First-principles data

rubidium fluoride (P63/mmc) by GGA-PBE => mass per unit volume 3.042 g/cm^3, average nearest-neighbour interatomic distance 2.775 angstrom, a-axis lattice constant 4.807 angstrom, lattice constant c 5.700 angstrom, minimum nearest-neighbour distance for Rb 2.775 angstrom; vs experimental value: RbF (NaCl structure, Fm-3m): density = 3.844 g/cm³ (298 K, X-ray density, X-ray diffraction)
Ga2InP2As (Imm2) by GGA-PBEsol => mass per unit volume 4.800 g/cm^3, average nearest-neighbour interatomic distance 2.403 angstrom, a-axis lattice constant 3.977 angstrom, unit cell dimension b 12.01 angstrom, lattice constant c 5.667 angstrom, average distance from the In site to its 4 nearest neighbors 2.566 angstrom
B2 N1 P1 (P-6m2) by rev-vdW-DF2 => mass per unit volume 2.251 g/cm^3, average nearest-neighbour interatomic distance 1.686 angstrom, a-axis lattice constant 2.919 angstrom, lattice constant c 6.655 angstrom, average distance from the B site to its 3 nearest neighbors 1.686 angstrom
Sc3AlN (Pm-3m) by DFT-LDA => mass per unit volume 3.602 g/cm^3, average nearest-neighbour interatomic distance 2.343 angstrom, a-axis lattice constant 4.328 angstrom, average distance from the Al site to its 12 nearest neighbors 3.060 angstrom; vs experimental value: a = 4.4 Å (cubic)
ordered Mg0.5Zn0.5SiO3 (R3) by GGA-PBE => mass per unit volume 4.343 g/cm^3, average nearest-neighbour interatomic distance 1.838 angstrom, a-axis lattice constant 4.805 angstrom, lattice constant c 13.87 angstrom, average distance from the Si site to its 6 nearest neighbors 1.819 angstrom
Mn6 N2 Pt1 Ta1 (P4/mmm) by GGA-PBE (remark: doubtful) => mass per unit volume 10.62 g/cm^3, average nearest-neighbour interatomic distance 2.074 angstrom, a-axis lattice constant 3.798 angstrom, lattice constant c 7.952 angstrom, average distance from the Ta site to its 12 nearest neighbors 2.674 angstrom
ordered Ga0.5Al0.5Sb (Cm) by GGA-PBEsol => mass per unit volume 4.879 g/cm^3, average nearest-neighbour interatomic distance 2.653 angstrom, a-axis lattice constant 16.11 angstrom, unit cell dimension b 4.335 angstrom, lattice constant c 10.34 angstrom, lattice parameter β (conventional cell) 105.9 °
Hf2 Nb1 O8 Ti1 (P2) by GGA-PBEsol => mass per unit volume 6.657 g/cm^3, average nearest-neighbour interatomic distance 1.993 angstrom, a-axis lattice constant 5.556 angstrom, unit cell dimension b 5.557 angstrom, lattice constant c 5.758 angstrom, lattice parameter β (conventional cell) 118.6 °
CsCl-type ruthenium monoaluminide by GGA-PBE => mass per unit volume 7.849 g/cm^3, average nearest-neighbour interatomic distance 2.601 angstrom, a-axis lattice constant 3.003 angstrom, average distance from the Al site to its 8 nearest neighbors 2.601 angstrom; vs experimental value: density = 7.95 g/cm³ (B2), a = 2.992 Å (diffraction)
La1 O6 Sc1 Ti2 (Cm) by GGA-PBEsol => mass per unit volume 5.220 g/cm^3, average nearest-neighbour interatomic distance 2.011 angstrom, a-axis lattice constant 5.615 angstrom, unit cell dimension b 5.454 angstrom, lattice constant c 7.809 angstrom, lattice parameter β (conventional cell) 92.14 °
ordered In0.75Ga0.25N (Amm2) by GGA-PBEsol => mass per unit volume 6.768 g/cm^3, average nearest-neighbour interatomic distance 2.050 angstrom, a-axis lattice constant 3.433 angstrom, unit cell dimension b 6.887 angstrom, lattice constant c 9.758 angstrom, average distance from the N site to its 4 nearest neighbors 2.110 angstrom
Cs2PbCdBr6 (P4/mmm) by r²SCAN => mass per unit volume 4.642 g/cm^3, average nearest-neighbour interatomic distance 3.037 angstrom, a-axis lattice constant 5.794 angstrom, lattice constant c 11.35 angstrom, average distance from the Cd site to its 6 nearest neighbors 2.823 angstrom
Li1 Pb1 (Fd-3m) by GGA-PBEsol => mass per unit volume 7.232 g/cm^3, average nearest-neighbour interatomic distance 3.173 angstrom, a-axis lattice constant 7.327 angstrom, average distance from the Pb site to its 8 nearest neighbors 3.173 angstrom
VTaO2Se2 (Cmmm) by GGA-PBEsol => mass per unit volume 7.600 g/cm^3, average nearest-neighbour interatomic distance 2.167 angstrom, a-axis lattice constant 6.578 angstrom, unit cell dimension b 8.828 angstrom, lattice constant c 3.174 angstrom, average distance from the Ta site to its 4 nearest neighbors 2.023 angstrom
In1 Si1 Zr2 (P63/mmc) by r²SCAN => mass per unit volume 6.029 g/cm^3, average nearest-neighbour interatomic distance 2.745 angstrom, a-axis lattice constant 3.688 angstrom, lattice constant c 15.21 angstrom, average distance from the Si site to its 6 nearest neighbors 2.622 angstrom
Ge2 Pd1 Pt3 Si2 (Pm) by GGA-PBEsol => mass per unit volume 12.01 g/cm^3, average nearest-neighbour interatomic distance 2.462 angstrom, a-axis lattice constant 5.679 angstrom, unit cell dimension b 3.602 angstrom, lattice constant c 6.038 angstrom, lattice parameter β (conventional cell) 90.09 °